Calculated properties

Lu2CuGa8 [P4/mmm]; DFT-PBE (remark: without LO-TO splitting); highest optical phonon frequency at Γ 211 cm^-1
rock-salt TiN [Fm3̄m, No. 225]; DFT-PBEsol (remark: without LO-TO splitting); highest optical phonon frequency at Γ 536 cm^-1
MoSeTe, sheet, -1.2% biaxial strain in its plane; MACE-MPA-0 (machine-learned potential) (remark: without LO-TO splitting); highest optical phonon frequency at Γ 308 cm^-1
Cd₂AsBr [P3m1, No. 156]; MACE-MPA-0+D3(BJ) (machine-learned potential) (remark: without LO-TO splitting); highest optical phonon frequency at Γ 213 cm^-1
ZnTe [F4̄3m, No. 216]; PBEsol+D3 (remark: without LO-TO splitting); highest optical phonon frequency at Γ 191 cm^-1; vs experiment: highest zone-centre phonon = 176.8 cm⁻¹ (inelastic neutron scattering at room temperature)
Si [Ia-3]; DFT-r2SCAN (remark: without LO-TO splitting); highest optical phonon frequency at Γ 462 cm^-1; vs experiment: Si (diamond cubic, Fd-3m): highest zone-centre phonon = 520 cm⁻¹ (single crystal, micro-Raman)
Y2InGaO6 [P-3m1]; DFT-PBEsol (remark: without LO-TO splitting); highest optical phonon frequency at Γ 646 cm^-1
Ga4Sn3Si [I-42m]; PET-OMAD-S (machine-learned potential) (remark: without LO-TO splitting); highest optical phonon frequency at Γ 273 cm^-1